DFT results

[MACE-MPA-0+D3(BJ) (machine-learned potential)] 1T-SnSe2 in P-3m1: G_H = 15.97 GPa, E_VRH = 40.07 GPa, second-order elastic constant C11 = 91.61 GPa, second-order elastic constant C12 = 31.31 GPa, second-order elastic constant C13 = 8.52 GPa, second-order elastic constant C33 = 24.16 GPa
[PW91] monoclinic MgZnO2 in Cm, +4.5% strain along [001], no Poisson relaxation: calculated smallest valence-to-conduction band gap at the same k-point = 1.800 eV [lab value: MgZnO2 (alloy, P63mc): band gap 4.5 eV (film)]
[DFT-PBE] monoclinic Ti3NiSi4 in Pm, ε_[001] = -0.75%, uniaxial: electronic density of states near the Fermi level (within about 0.2 eV) = 0.535 states/eV per atom, E(ε) − E(0) = 0.077 meV atom⁻¹, σ (uniaxial, tension positive) = -0.274 GPa
[DFT-PBE] h-boron nitride: calculated smallest valence-to-conduction band gap at the same k-point = 3.540 eV [lab value: BN (hexagonal (layered), P63/mmc): smallest direct gap 6.42 eV (film, 300 K, photocurrent excitation spectroscopy)]
[DFT-PBE] Ni4SiGe3 in Pm, at 3 GPa: electronic density of states near the Fermi level (within about 0.2 eV) = 0.309 states/eV per atom
[optB88-vdW] tetragonal GeBiGaSe4 in I-4m2: calculated E_g = 0.00 eV
[DFT-PBEsol] cubic potassium metaniobate: isotropic Poisson ratio (VRH) = 0.239, longitudinal wave speed c_L in a polycrystal = 8.627 km s⁻¹, polycrystalline transverse sound velocity = 5.050 km s⁻¹, Debye temperature Θ_D from the average sound velocity = 715.2 K
[vdW-DF-C09] α-magnesium dihydride, under 16 GPa: CBM effective mass = 0.60 m₀
[EAM (force field)] CoFe in Cmmm: Debye temperature Θ_D from the average sound velocity = 425.8 K
[PBE+D3(BJ)] rhombohedral SbBNAs in R3m: D_calc = 5.564 g/cm³, mean nearest-neighbour distance = 2.160 angstrom, a = 2.739 angstrom, cell length c = 30.53 angstrom, average distance from the B site to its 3 nearest neighbors = 1.581 angstrom
[optB88-vdW] rhombohedral MoSTe in R3m, ε_[1-100] = +2%, uniaxial (remark: without LO-TO splitting): highest phonon wavenumber at q = 0 (without LO–TO splitting) = 392 cm⁻¹
[PET-OMat-S (machine-learned potential)] Ba3NAs in Pm-3m, +1% uniaxial strain along [111], other dimensions held: softest optical mode frequency at q = 0 (negative if unstable) = -136.3 cm⁻¹
[DFT (r2SCAN)] tetragonal Sr2AlTaO6 (strontium aluminum tantalate) in P4/mmm, biaxially strained by +1.5% in the (110) plane: E(ε) − E(0) = 5.746 meV atom⁻¹, average in-plane stress (σ_xx + σ_yy)/2 (tensile > 0) = 5.242 GPa
[DFT (r2SCAN)] In2TeSe, 2D slab: a = 4.203 angstrom, unit cell dimension b = 22.49 angstrom, mean nearest-neighbour distance = 2.738 angstrom, distance between the outermost atomic planes = 3.894 angstrom, minimum first-shell coordination distance d_min of Te = 2.841 angstrom, longest center-to-vertex distance in the Te coordination polyhedron = 2.905 angstrom
[WC] cubic PtTi2 in Fm-3m: electronic density of states near the Fermi level (within about 0.2 eV) = 1.016 states/eV per atom
[DFT (r2SCAN)] rhombohedral Ta4OsFe2Ir in R-3m, ε_[0001] = -1.2%, uniaxial: total magnetic moment per atom = 0.51 μB per atom
[DFT (LDA)] tetragonal Hf2ZrTiS8 in P-42m: a = 6.080 angstrom, cell length c = 6.140 angstrom, D_calc = 5.505 g/cm³, mean nearest-neighbour distance = 2.431 angstrom, minimum first-shell coordination distance d_min of Zr = 2.565 angstrom, longest center-to-vertex distance in the Zr coordination polyhedron = 2.737 angstrom
[MACE-MPA-0 (machine-learned potential)] orthorhombic Hf2ZrGeO8 in Pmm2: ΔE_f = -3.03 eV atom⁻¹
[DFT (r2SCAN)] rhombohedral Zn2AsF in R3m, under 15 GPa: V/N = 12.8 Å³ per atom
[r²SCAN+rVV10] cubic Li2PdIn in F-43m: V/N = 15.9 Å³ per atom
[DFT-PBEsol] rhombohedral MgHf in R-3m: V/N = 21.3 Å³ per atom
[Stillinger-Weber (force field)] zinc-blende cadmium(II) telluride in F-43m, ε_[001] = -1.6%, uniaxial (remark: without LO-TO splitting): highest phonon wavenumber at q = 0 (without LO–TO splitting) = 171 cm⁻¹ [lab value: unstrained CdTe (F-43m): highest zone-centre phonon 141 cm⁻¹ (Raman scattering)]
[DFT-PBEsol] cubic Na3InF6 (sodium hexafluoroindate) in Fm-3m: V/N = 15.1 Å³ per atom
[DFT-PBE] FeSe (iron monoselenide), 2D slab, uniaxial strain ε_xx = -1%, x ∥ shortest lattice vector (remark: doubtful): mean nearest-neighbour distance = 2.307 angstrom, distance between the outermost atomic planes = 2.806 angstrom, minimum first-shell coordination distance d_min of Se = 2.307 angstrom, longest center-to-vertex distance in the Se coordination polyhedron = 2.315 angstrom, in-plane lateral strain = 0.414 %
[DFT (r2SCAN)] rhombohedral Ni3Cu3In2 in R-3m: V/N = 13.2 Å³ per atom
[DFT-PBE] orthorhombic TaAg in Cmmm: softest optical mode frequency at q = 0 (negative if unstable) = -32.28 cm⁻¹
[DFT-PBEsol] epsilon-tantalum(III) nitride in P-62m, biaxially strained by +3% in the (0001) plane: E(ε) − E(0) = 41.22 meV atom⁻¹, average in-plane stress (σ_xx + σ_yy)/2 (tensile > 0) = 19.05 GPa
[SevenNet-l3i5 (machine-learned potential)] perovskite Ti3AlC: softest optical mode frequency at q = 0 (negative if unstable) = 179.2 cm⁻¹
[DFT (r2SCAN)] 10H-SiC in P3m1, +2% uniaxial strain along [1-100]: calculated smallest valence-to-conduction band gap at the same k-point = 3.473 eV [lab value: unstrained SiC (cubic, F-43m): smallest direct gap 6.0 eV (300 K)]
[PW91] 2H-elemental silicon, +1% strain along [1-100], no Poisson relaxation: E(ε) − E(0) = 1.125 meV atom⁻¹, σ (uniaxial, tension positive) = 1.779 GPa
[HSE06@PBE] BaSi6N8 in Imm2: calculated smallest valence-to-conduction band gap at the same k-point = 5.006 eV
[DFT-PBEsol] orthorhombic LiScZn2O4 in Pmmm, constrained to the LiScMn2O4 lattice: electronic density of states near the Fermi level (within about 0.4 eV) = 0.062 states/eV per atom